Simulation summary

| compound | space group | system | functional | remark | result | observed |
|---|---|---|---|---|---|---|
| BaMg$_2$S$_3$ | Immm | - | DFT (PBEsol) | - | calculated direct gap E$_g$,dir 2.138 eV | - |
| HfSe$_2$ | R-3m | (0001) biaxial strain, ε = -3% | r2SCAN+D3(BJ) | - | calculated direct gap E$_g$,dir 1.644 eV | unstrained HfSe2 (1T, P-3m1): smallest direct gap = 2.02 eV (reflectivity) |
| Ca$_2$CdSeO$_6$ | R3 | with the lattice vectors of Ca$_2$CdTeO$_6$ | HSE06 hybrid DFT | - | calculated direct gap E$_g$,dir 2.876 eV | - |
| InGa$_4$P$_2$As$_3$ | R3m | +2.4% biaxial strain parallel to (0001), zero out-of-plane strain | PBEsol+D3(BJ) | - | calculated direct gap E$_g$,dir 0.229 eV | - |
| CsAlSbH | R3m | on the lattice of RbAlSbH | r2SCAN meta-GGA | - | calculated direct gap E$_g$,dir 2.402 eV | - |
| wurtzite CdTe | P6$_3$mc | - | B1WC | - | calculated direct gap E$_g$,dir 1.639 eV | CdTe (P63mc): band gap = 1.47 eV (film, UV-Vis absorption) |
| RbHgScF$_6$ | P312 | -1.2% uniaxial strain parallel to [11-20] | SOGGA11-X | - | calculated direct gap E$_g$,dir 7.730 eV | - |
| BaS3 | Aea2 | -2.4% uniaxial strain along [010] | DD-PBE0+SOC | - | calculated direct gap E$_g$,dir 2.663 eV | BaS3 (P-421m): optical gap = 2.6 eV (give or take 0.1, at room temperature, from a Tauc plot of transmittance, on a polycrystalline film) |
| YGaN2 | I-42d | - | DFT-LDA | - | calculated direct gap E$_g$,dir 2.637 eV | - |
| BaLaNO | R3m | - | ωB97X | - | calculated direct gap E$_g$,dir 6.668 eV | - |
| MoSiGe | P3212 | - | rev-vdW-DF2 | doubtful: the gap is so narrow that the bands may be crossed or inverted | calculated direct gap E$_g$,dir 0.344 eV | - |
| K$_2$CaH$_3$F | Immm | +1% biaxial strain parallel to (001), zero out-of-plane strain | DFT (PBEsol) | - | calculated direct gap E$_g$,dir 3.200 eV | - |
| Al$_7$P$_3$As$_2$Sb$_2$ | R3m | with the lattice vectors of Ga$_7$P$_3$As$_2$Sb$_2$ | HSE06 hybrid DFT | - | calculated direct gap E$_g$,dir 1.291 eV | - |
| hexagonal Na$_3$Sb | P6$_3$/mmc | at 8 GPa | QSGW | - | calculated direct gap E$_g$,dir 2.475 eV | Na3Sb (hexagonal, P63/mmc): band gap = 1.1 eV (n-type photocathode) |
| BaCaAg$_2$As$_2$ | P-3m1 | (11-20) biaxial strain, ε = -1% | BEEF-vdW | doubtful: the gap is so narrow that the bands may be crossed or inverted | calculated direct gap E$_g$,dir 0.049 eV | - |
| SnSi$_3$O$_8$ | Cmmm | - | r2SCAN-L | - | calculated direct gap E$_g$,dir 3.760 eV | - |
| tetragonal GeO$_2$ | - | - | revPBE0 | - | calculated direct gap E$_g$,dir 4.477 eV | band gap = 4.68 eV (rutile) |
| CsSrBiBr$_6$ | P312 | (11-20) biaxial strain, ε = -1.6% | HISS | - | calculated direct gap E$_g$,dir 4.793 eV | - |
| RbTaSCl$_4$ | C2 | - | r2SCAN+D3(BJ) | - | calculated direct gap E$_g$,dir 2.886 eV | - |
| SnGeSe4 | P-42c | - | WC | - | calculated direct gap E$_g$,dir 0.285 eV | - |
| B1 CaO | - | -3% uniaxial strain parallel to [110] | HSE06 hybrid DFT | - | calculated direct gap E$_g$,dir 5.581 eV | unstrained CaO (NaCl structure, Fm-3m): smallest direct gap = 6.88 eV (2 K, at X) |
| half-Heusler NbRuSb | - | (001) biaxial strain, ε = -3.6% | HSEsol | - | calculated direct gap E$_g$,dir 2.017 eV | - |
| SrBe$_2$P$_2$ | I4/mmm | - | DFT-LDA | - | calculated direct gap E$_g$,dir 0.683 eV | - |
| CdAs$_2$ | I4$_1$22 | +1.6% uniaxial strain parallel to [001] | DFT-LDA | doubtful: the gap is so narrow that the bands may be crossed or inverted | calculated direct gap E$_g$,dir 0.740 eV | - |
| CdAlSbSe | R3m | -3% biaxial strain parallel to (0001), zero out-of-plane strain | r2SCAN meta-GGA | - | calculated direct gap E$_g$,dir 0.936 eV | - |
| HgSO$_4$ | Pmn2$_1$ | - | r2SCANh | - | calculated direct gap E$_g$,dir 3.338 eV | - |
| Ga$_3$P$_2$As | P3m1 | (0001) biaxial strain, ε = +1.5% | HSE06 hybrid DFT | - | calculated direct gap E$_g$,dir 1.952 eV | - |
| Zn$_2$PtO$_4$ | Cmmm | - | DD-r2SCANH | - | calculated direct gap E$_g$,dir 3.823 eV | - |
| Li$_2$BaTiO$_4$ | I-42m | - | rSCAN | - | calculated direct gap E$_g$,dir 5.320 eV | - |
| MgCd$_2$HgSeTe$_3$ | Cm | - | DFT (PBEsol) | - | calculated direct gap E$_g$,dir 0.393 eV | - |
| ordered ZnS0.25Se0.25Te0.5 | Amm2 | - | r2SCAN50 | - | calculated direct gap E$_g$,dir 4.328 eV | - |
| Zr$_2$SSe$_2$Te | Pm | uniaxially strained by +2.4% along [001], zero transverse strain | HSE06+D3(BJ) | - | calculated direct gap E$_g$,dir 0.471 eV; E$_{strained}$ − E$_{unstrained}$ 4.929 meV atom⁻¹; applied uniaxial stress (σ > 0 for tension) 2.658 GPa | - |